Computed values

Calculations on B11C12N9 (space group Fmm2) with DFT (r2SCAN) yield a shear modulus of 92 GPa and a Young's modulus of 223 GPa.
With hybrid DFT (HSE06), we obtain for In6AlAs7 (space group R3) a calculated band gap of 0.77 eV.
With DFT (r2SCAN), we obtain for Hf2AgTe (space group P4/nmm) a density of 10.80 g/cm³, an energy above competing phases of -2 meV/atom, a cohesive energy of 4.97 eV/atom and a states at Fermi level of 0.22 per eV per atom.
With DFT (r2SCAN), we obtain for LiCa3YO5 (space group C2) a net moment of 0.00 μB/atom.
Calculations on trigonal GeAs4Te7 (space group P-3m1, #164) with r2SCAN+rVV10 yield a volume of 27.9 Å³/atom.
With DFT (r2SCAN), we obtain for tetragonal Y15Zr2N19 (space group P4/mmm, #123) an energy of formation of -1.82 eV/atom.
With DFT (r2SCAN), we obtain for the (110) surface of Ho3Pt (space group Pnma) a surface energy of 1.23 J/m2.
Calculations on the tetragonal Ag4PbMg13In2Te20(100) surface (space group I-4, #82) with DFT (r2SCAN) yield a surface energy of 0.50 J/m2.
With PBEsol ΔSCF, scaled to measurement, we obtain for orthorhombic YMgPO2N2 (space group Pnma, #62) an estimated energy of Ce³⁺'s lowest 4f-5d absorption of 2.92 eV.
With DFT (r2SCAN), we obtain for the orthorhombic Zr3Sb(010) surface (space group Cmcm, #63) a surface energy of 1.29 J/m2.
With DFT-PBEsol, we obtain for rhombohedral Co2Ga2GeSb (space group R3m, #160) a net moment of 0.00 μB/atom.
With DFT (r2SCAN), we obtain for NaSc2Ti6Mo2N11 (space group R-3m) an energy of formation of -1.63 eV/atom.
With DFT (r2SCAN), we obtain for orthorhombic CsSc3O5 (space group Pmmm, #47) a calculated least direct gap of 4.26 eV.
With rev-vdW-DF2, we obtain for trigonal Bi4SnTe7 (space group P-3m1, #164) a volume of 34.4 Å³/atom.
Calculations on trigonal Sn2GeO6 (space group P321, #150) with hybrid DFT (HSE06) yield an energy of formation of -1.68 eV/atom.
With r2SCAN+D4, we obtain for rhombohedral Lu2Te3 (space group R-3m, #166) (element: Te) an energy of a vacancy of Te in a face of 3.86 eV.
Calculations on tetragonal La3Si6N11 (space group P4bm, #100) with hybrid DFT (HSE06) yield a calculated band gap of 4.28 eV.
Calculations on trigonal MnPdTeO6 (space group P-31c, #163) with HSE06 (on a learned potential's structures, which DFT didn't relax again where its forces were small, with any size correction from that potential's own relaxations, and in HSE06's lattice) yield a migration barrier for interstitial Cu along the easiest path, by HSE06 of 0.14 eV.
Calculations on triclinic KH2S3 (space group P1, #1) with r2SCAN+rVV10 yield a density of 1.86 g/cm³, an energy above competing phases of 15 meV/atom and a cohesive energy of 2.96 eV/atom.
Calculations on monoclinic Sr8Ca7CrO16 (space group Cm, #8) with r2SCAN0 (remark: the magnetic order is undecided) yield a largest atomic moment of 3.31 μB, a magnetisation of 0.10 T and a lead of parallel spins over the best other order of -1 meV per magnetic atom.
With a learned potential, at 300 K with vibrations, on a structure that the potential relaxed and DFT didn't, we obtain for tetragonal Ti5N4 (space group I4/m, #87) a volume at 300 K with vibrations by a learned potential of 10.50 Å³ per atom.
Calculations on the (211) surface of Lu2RuAl (space group P4/mmm) with DFT (r2SCAN) yield a surface energy of 1.61 J/m2.
With r2SCAN+D4, we obtain for orthorhombic LaHgSb (space group Cmcm, #63) a bulk modulus of 45 GPa.
With DFT (r2SCAN), we obtain for NaTa14Nb4S4 (space group P4/mmm) an energy of formation of -0.43 eV/atom.
Calculations on TaHS2 (space group P-62c) (scheme: MBD-FI, parts: layers) with HSE06+MBD-FI (on r2SCAN+rVV10's structures) yield an exfoliation energy in HSE06+MBD-FI of 13.1 meV/Å².
Calculations on trigonal NaLiCd2Al2F12 (space group P321, #150) with r2SCAN+rVV10 yield a bulk modulus of 76 GPa.
Calculations on B20 CoSi (space group P213) (compare: mixture) with LDA against the same mixture relaxed again yield an energy in LDA above the mixture of its competing phases of -148 meV per atom.
With r2SCAN+rVV10, we obtain for rhombohedral Cs4AsO3 (space group R-3m, #166) a density of 3.63 g/cm³, an energy above competing phases of 57 meV/atom, a cohesive energy of 3.32 eV/atom and a states at Fermi level of 0.34 per eV per atom.
Calculations on triclinic Li5Ga11Sb6SiSe9S3 (space group P1, #1) with r2SCAN+rVV10 yield a bulk modulus of 41 GPa.
Calculations on orthorhombic Ta2Mo2GaB4 (space group Immm, #71) with DFT (r2SCAN) yield an energy of formation of -0.56 eV/atom.
Calculations on a neutral Te vacancy (VTe) in orthorhombic BaYCuTe2Se (space group Cmcm, #63) with r2SCAN+rVV10 yield a change of the net moment by a vacancy of 0.00 μB.
Calculations on monoclinic LiMg16Zn15Te31F (space group Cm, #8) with HSEsol yield a density of 4.54 g/cm³ and an energy above competing phases of 40 meV/atom.